When ordered Ga1.5Al0.5O3 (Cm) (uniaxially strained by +1.5% along [001]) is calculated with GFN1-xTB (tight binding), the atomic volume is 11.2 Å3/atom.

We ran MACE-MPA-0 (machine-learned potential) on ordered YAl2.5In0.5 (I4/mmm) and found that its atomic volume is 20.3 Å3/atom.

We ran r2SCAN on YScGa6N8 (C2/m) and found that its atomic volume is 10.5 Å3/atom.

We ran r2SCAN on cubic perovskite PbMoO3 and found that its atomic volume is 12.7 Å3/atom.

We ran r2SCAN on θ-alumina (C2/m) (-1.5% isotropic strain within the (001) plane) and found that its atomic volume is 9.2 Å3/atom. Experimentally, unstrained Al2O3 (C2/m) has a volume of 9.37 Å³/atom (diffraction).

We ran r2SCAN+rVV10 on Tl4Ga4SSe7 (Pm) (+2% isotropic strain within the (001) plane) and found that its atomic volume is 27.7 Å3/atom.

When MgTiO3 (I4/mcm) (at 2 GPa) is calculated with MACE-MPA-0 (machine-learned potential), the atomic volume is 10.6 Å3/atom. Experimentally, MgTiO3 (R-3) at ambient pressure has a volume of 10.25 Å³/atom (diffraction).

We ran GFN1-xTB (tight binding) on WMoSe4 (P-6m2) and found that its atomic volume is 19.3 Å3/atom.

When Pb2HfTiO6 (P4mm) is calculated with PBE+U, the atomic volume is 13.9 Å3/atom.

When silver copper sulfide (Cmcm) (at p = 15 GPa) is calculated with LDA, the atomic volume is 13.3 Å3/atom. Experiment gives AgCuS (Cmcm) at ambient pressure a volume of 18.00 Å³/atom (diffraction).

When Sn3ZnSeTe3 (R3m) is calculated with PBE, the atomic volume is 39.5 Å3/atom.

We ran EAM (force field) on CoPtPdNi (Pmmm) and found that its atomic volume is 12.9 Å3/atom.

We ran GFN1-xTB (tight binding) on Ti2CN (Pmmm) (ordered variant in Pmmm) and found that its atomic volume is 9.5 Å3/atom.

We ran PET-MAD-S 1.6 (machine-learned potential) on Ga4AlP5 (I-4m2) and found that its atomic volume is 20.3 Å3/atom.

When yttrium nickel borocarbide (I4/mmm) (-1% isotropic strain within the (001) plane) is calculated with PBE, the atomic volume is 10.8 Å3/atom.

We ran PBE+D3(BJ) on MoReS2Se2 (P-6m2) (uniaxially strained by -0.75% along [11-20]) and found that its atomic volume is 17.9 Å3/atom.

We ran PBEsol on HfWO5 (Pm) (-1.2% uniaxial strain along [001]) and found that its atomic volume is 13.5 Å3/atom.

We ran LDA on MnWCoNi (Fmmm) and found that its atomic volume is 11.2 Å3/atom.

When WTeMo2O12 (Cm) is calculated with PET-MAD-S 1.6 (machine-learned potential), the atomic volume is 13.9 Å3/atom.

We ran GFN1-xTB (tight binding) on Ga5NP3As (Cm) and found that its atomic volume is 20.7 Å3/atom.

When CoFePt2Ni4 (Pmmm) is calculated with TPSS, the atomic volume is 12.0 Å3/atom.

We ran PET-OMAD-S (machine-learned potential) on KNaZn2F6 (Fm-3m) (at p = 12 GPa) and found that its atomic volume is 11.6 Å3/atom.

We ran PET-MAD-S 1.6 (machine-learned potential) on TlKAs2F12 (P-1) and found that its atomic volume is 14.5 Å3/atom.

When PbSrRu2O6 (Fm-3m) is calculated with PBEsol, the atomic volume is 12.1 Å3/atom.

When L11 CuPt (R-3m) is calculated with AM05, the atomic volume is 13.3 Å3/atom.

When BAlAsSb (Pmm2) (uniaxially strained by +1.5% along [010]) is calculated with PET-OMAD-S (machine-learned potential), the atomic volume is 20.5 Å3/atom.

We ran PET-OMat-S (machine-learned potential) on In3AlP2As2 (Cm) and found that its atomic volume is 26.4 Å3/atom.

When aluminum antimonide (Pmmn) (-1.6% isotropic strain within the (100) plane) is calculated with r2SCAN, the atomic volume is 23.2 Å3/atom. When unstrained AlSb (F-43m) is measured, the volume is 28.86 Å³/atom (diffraction).

When Cd4Mg2S3Se3 (P-3m1) is calculated with MACE-MPA-0 (machine-learned potential), the atomic volume is 21.2 Å3/atom.

We ran MACE-MPA-0 (machine-learned potential) on ordered Si0.5Ge0.25Sn0.25 (Cm) (uniaxially strained by +1% along [100]) and found that its atomic volume is 24.3 Å3/atom.

We ran PET-OMAD-S+D3(BJ) (machine-learned potential) on CdPTe3 (C2/m) and found that its atomic volume is 27.4 Å3/atom.

When In3BN4 (P3m1) is calculated with SevenNet-l3i5 (machine-learned potential), the atomic volume is 13.6 Å3/atom.